Formula, Symmetry, Case, Method, Total magnetic moment per atom [Bohr magnetons per atom], expt.
orthorhombic CoIrNiAl, Pmmm, -, r²SCAN, 0.63, -
tetragonal FePt3Pd12, P4/mmm, at 2.5 GPa, GGA-PBEsol, 0.35, -
monoclinic ZrMnO4, P21/c, at 6 GPa, AK13, 0.00, -
FeCu2Ga, P4/mmm, on the lattice of FeNi2Ga, r²SCAN, 0.59, -
orthorhombic TaWCo6, Pmm2, -, HSE, 0.83, -
hexagonal Hf4CrC2Te, P-6m2, -, rMS-RPBEl, 0.38, -
La2MnZnAs2S2, P-4m2, -, BLYP, 0.00, -
trigonal Ag7Ni2Sn3, P3m1, -, r²SCAN, 0.03, -
orthorhombic ScCrO4, Cmcm, -, r²SCAN, 0.17, -
monoclinic V4Cd5O12, C2/c, -, GGA-PBEsol, 0.28, -
cubic RhNi7, Fm-3m, -, PBEsol+SOC, 0.66, -
PuSb, Fm-3m, +2.25% biaxial strain in the (001) plane, mBEEF, 2.51, unstrained PuSb (Fm-3m): net moment = 0.335 μB/atom (by magnetisation measurements)